Crystal & Symmetry & Functional & Remark & Energy of formation [eV/atom] & observed \\
\hline
L12 ZrPt3 & Pm-3m & vdW-DF-cx & doubtful: it includes the strain energy of another functional's geometry & -1.06 & ZrPt3 (P63/mmc): formation enthalpy = -552 kJ/mol (298 K) \\
CaAg4P2 & P42/mnm & PBEsol & - & -0.33 & - \\
wollastonite-type CaGeO$_3$ & - & PBEsol & - & -2.38 & formation enthalpy = -1280 kJ/mol (298 K, thermochemical tables) \\
ordered Ga$_{0.5}$Al$_{0.5}$P$_{0.5}$Sb$_{0.5}$ & Cm, monoclinic & r²SCAN & - & -0.36 & - \\